Computed values

- beta-tridymite silicon dioxide (space group P63/mmc), -3% biaxial strain in the (11-20) plane: LAK (remark: doubtful) hole mass (harmonic mean over directions) 1.520 m_e
- Al4N3Cl3, sheet, on the lattice of Ga4N3Cl3: LDA mean distance to the nearest neighbour 1.921 Å, height between the outermost atoms 5.375 Å, mean distance from the Al site to its first shell of neighbours 1.894 Å
- ScGaN2 (space group R-3m): GGA-PBEsol static permittivity 46.1
- Cu4 Ni3 (space group I4/mmm): GGA-PBEsol energy of formation 0.01 eV per atom
- 57R-SiC (space group R3m): optB88-vdW calculated band gap 2.00 eV [measured: SiC (phase not stated): band gap 2.3 eV (298 K, one of two polymorphs)]
- Nb1 S4 W1 (space group P-3m1), -1.5% biaxial strain in the (0001) plane: PBE+D3(BJ) density of states within about 0.4 eV of the Fermi level 0.349 states/eV per atom, energy relative to the unstrained cell 7.364 meV/atom, mean in-plane stress, positive in tension -4.255 GPa
- TaSnS4 (space group Cmmm): r²SCAN (remark: doubtful: it includes the strain energy of another functional's geometry) energy of formation -0.69 eV per atom
- MnFeGa4O8 (space group F-43m), -3.6% uniaxial strain along [110]: GGA-PBEsol (remark: not the ground state) volume 10.5 Å³ per atom
- scheelite-type zirconium orthogermanate, -1.2% biaxial strain in the (110) plane: GGA-PBEsol volume 10.3 Å³ per atom [measured: unstrained ZrGeO4 (I41/a): volume 10.41 Å³/atom (diffraction)]
- Hf1 S2 Se2 Sn1 (space group Pm), +1.6% biaxial strain in the (100) plane: PBE+D3(BJ) lattice constant a 5.823 Å, lattice constant b 3.727 Å, lattice constant c 6.647 Å, density 5.978 g/cm³, mean distance to the nearest neighbour 2.597 Å, shortest distance from S to its first shell of neighbours 2.521 Å
- Ba2ZrSnO6 (space group P4/mmm), -2.4% biaxial strain in the (001) plane: HSE06@PBE calculated band gap 4.29 eV [measured: unstrained BaZr0.5Sn0.5O3 (alloy, Pm-3m): band gap 4.2 eV (UV-vis diffuse reflectance at room temperature)]
- LiLaSn2O6 (space group Pmm2): LAK (remark: doubtful: it includes the strain energy of another functional's geometry) energy of formation -2.44 eV per atom
- Ge2 Mn1 Re1 Tb1 (space group Imma): GGA-PBE lattice constant a 3.989 Å, lattice constant b 4.154 Å, lattice constant c 21.34 Å
- GeSe (space group P63/mmc): rev-vdW-DF2 mean distance to the nearest neighbour 2.847 Å, lattice constant a 3.904 Å, lattice constant c 6.953 Å, shortest distance from Ge to another atom 2.847 Å
- Ga3AlO6 (space group R3): PBE0@PBE calculated band gap 5.40 eV [measured: Al0.5Ga1.5O3 (alloy, monoclinic beta, C2/m): band gap 5.15 eV (film, XPS energy loss onset)]
- yttrium orthoniobate (space group P2/c): GGA-PBEsol mean electron mass 1.78 electron masses